NiSb2O4 (P42/mbc): theory against experiment

Néel temperature: measured: 47 K | calculated: r²SCAN+U 27 K
Volume: measured: 14.79 Å³/atom (diffraction) | calculated: r2SCAN 15 Å³/atom; r²SCAN+U 15.12 Å³/atom; PBE+U 15.63 Å³/atom; r²SCAN+U+rVV10 14.82 Å³/atom; HSE06 15.17 Å³/atom
Lattice constant a: measured: 8.37 Å (PbPb2O4 type); 8.367 Å (tetragonal) | calculated: PBE+U 8.499 Å
Lattice constant c: measured: 5.908 Å (schafarzikite type); 5.922 Å (tetragonal); 5.92 Å (PbPb2O4 type) | calculated: PBE+U 6.058 Å